First-principles data

cubic GeS (space group Fm-3m); SCAN; volume per atom: 19.5 Å³/atom [measured: GeS (Pnma): volume 20.48 Å³/atom (diffraction)]
Co3Pd (space group Imm2), NM calculation; PBE; lattice parameter a: 2.579 Å; unit-cell parameter b: 8.278 Å; lattice constant c: 4.397 Å; mass per unit volume: 10.02 g/cm^3; avg. NN distance rNN: 2.492 Å